Within DFT-r2SCAN, Ba4BiI5 in Immm, no. 71 is found to have an E_form of -2.00 eV atom⁻¹. Sr2HfTiO6 in P4/mmm, no. 123 (under 10 GPa) was studied in DFT-PBEsol, where its median energy of optical transitions equals 7.435 eV. Within DFT-r2SCAN, Zr3Ni4Ge4 in Immm, no. 71 (+1.5% [100]/[010] shear strain) is found to have a mean nearest-neighbour distance of 2.495 Å, a shortest Ni–neighbor distance in the first coordination shell of 2.383 Å and a longest Ni bond length in the first coordination shell of 2.864 Å. MgTi4Ag2Zn in R-3m, no. 166 was studied in DFT-r2SCAN, where its C13 equals 43.80 GPa, its C33 equals 208.2 GPa, its C44 equals 13.84 GPa, its maximum spin magnetic moment on a single atom equals 1.110 μB, its Poisson's ratio (Hill) equals 0.382 and its aggregate compressional wave velocity VP equals 4.821 km s⁻¹. Within PET-OMAD-S (machine-learned potential), AlPS2 in P2/c, no. 13 is found to have a mean atomic volume of 18.2 Å^3/atom. Within rev-vdW-DF2, HfH2S2 in C2/m (on the lattice of HfH2Se2) (remark: doubtful) is found to have a direction-averaged hole mass mh (harmonic mean) of 0.402 mₑ. Within DFT-r2SCAN, Hg4CdS3Se2 in R3m, no. 160 is found to have a D_calc of 8.800 g cm⁻³, a mean nearest-neighbour distance of 2.779 Å, a unit-cell parameter a of 3.960 Å, a c of 48.74 Å and an average of the 6 shortest interatomic distances from the Hg site of 2.810 Å. Within DFT-PBEsol, MnFeCo20Cu2 in Amm2 (remark: doubtful) is found to have a mean atomic volume of 10.5 Å^3/atom. Within DFT-r2SCAN, CoCu11 in C2/m, no. 12 is found to have a mean atomic volume of 11.5 Å^3/atom. Within DFT-r2SCAN, Ir2CuAl in P4/mmm, no. 123 (remark: without LO-TO splitting) is found to have a maximum zone-center phonon frequency (no LO-TO splitting) of 320 cm^-1. Al5P2AsSb2 in Cc, no. 9 was studied in PET-OMAD-S (machine-learned potential), where its bulk modulus B equals 65 GPa. TaTi3Co12 in Immm, no. 71 (under 3 GPa) was studied in DFT-r2SCAN (remark: doubtful), where its total magnetic moment per atom equals 0.88 μ_B/atom. Within MACE-MPA-0 (machine-learned potential), HfSi4C5 in R3m, no. 160 is found to have a frequency of the lowest Γ-point optical mode (negative values denote imaginary frequencies) of 53.57 cm^-1. Hf2SnS2Se4 in P3m1, no. 156 was studied in HSE06+D3, where its calculated E_gap equals 1.07 eV. PbZn3SSe3 in P3m1 was studied in MS0 (remark: doubtful: it includes the strain energy of another functional's geometry), where its E_form equals -0.56 eV atom⁻¹. Within DFT (LDA), ordered SnS0.5Te0.5 in P4/mmm, no. 123 is found to have a reflectance (589 nm) of 70.77 %, a n(589 nm) of 4.046, an extinction coefficient k at 589 nm of 5.468, a n(193 nm) of 1.271 and an extinction coefficient k at 193 nm of 1.825. Within r2SCAN+rVV10, GeMoSe3Te in Pm, no. 6 is found to have an average of the 6 shortest interatomic distances from the Ge site of 2.615 Å. SnPt4S7Se3 in P3m1, no. 156 (under 6 GPa) was studied in GFN1-xTB (tight binding), where its N(E) within ~0.4 eV of EF equals 0.223 states/eV per atom. C6H6N2O2Te in P-1, no. 2 (under 1.5 GPa) was studied in r2SCAN+D3(BJ) (remark: doubtful), where its direction-averaged hole mass mh (harmonic mean) equals 1.867 mₑ. Within DFT-PBEsol, Bi2TeO6 in Cmce, no. 64 (under biaxial strain of -1% in the (100) plane) is found to have a ΔE vs. the undeformed cell of 2.157 meV atom⁻¹ and an avg. in-plane stress (+ = tension) of -2.319 GPa. CsTlZn2P2 in P-3m1 was studied in DFT-r2SCAN, where its me* equals 0.30 mₑ. Within HISS, Fe7InN2 in Fm-3m, no. 225 is found to have a total magnetic moment per atom of 1.74 μ_B/atom. Within DFT-PBEsol, CrAg3 in Pm-3m, no. 221 is found to have a total magnetic moment per atom of 1.12 μ_B/atom. BaLaPt in P4/nmm was studied in BLYP (remark: doubtful), where its N(E) within ~0.2 eV of EF equals 1.047 states/eV per atom. Within HSE06+D3(BJ), NbSn2S6 in C2/m (-1.5% uniaxial strain along [001]) is found to have a N(E) within ~0.2 eV of EF of 0.116 states/eV per atom. Ti5Mn4Co in P4/mmm, no. 123 was studied in DFT-PBEsol, where its mean atomic volume equals 12.6 Å^3/atom. AgCoRhF6 in P312 was studied in AM05+U, where its direction-averaged hole mass mh (harmonic mean) equals 3.977 mₑ and its maximum spin magnetic moment on a single atom equals 2.790 μB. Within r2SCAN+rVV10, Mg2Pt9Ru in P4/mmm is found to have a mean atomic volume of 14.9 Å^3/atom. Within PET-OMat-S (machine-learned potential), ε-Ag3Sn in Pmmn (-1% biaxial strain in the (100) plane) is found to have a mean atomic volume of 19.3 Å^3/atom. Experiment gives unstrained Ag3Sn (Pmmn) a volume of 18.49 Å³/atom (diffraction). Within mBEEF, Zn3CuSe4 in P-43m, no. 215 is found to have a mean atomic volume of 22.6 Å^3/atom. Within DFT-r2SCAN, MoP2 in Cmc21 (-0.8% biaxial strain in the (001) plane) is found to have a N(E) within ~0.2 eV of EF of 0.152 states/eV per atom, a ΔE vs. the undeformed cell of 2.247 meV atom⁻¹ and an avg. in-plane stress (+ = tension) of -3.149 GPa. Ta2CrFeRu2 in C2/m, no. 12 (+4.5% uniaxial deformation along [100]) was studied in DFT-PBEsol, where its N(E) within ~0.2 eV of EF equals 1.110 states/eV per atom, its near-EF spin polarization equals -12.29 %, its maximum spin magnetic moment on a single atom equals 1.417 μB, its ΔE vs. the undeformed cell equals 25.40 meV atom⁻¹ and its σ_uniaxial (tensile > 0) equals 12.39 GPa.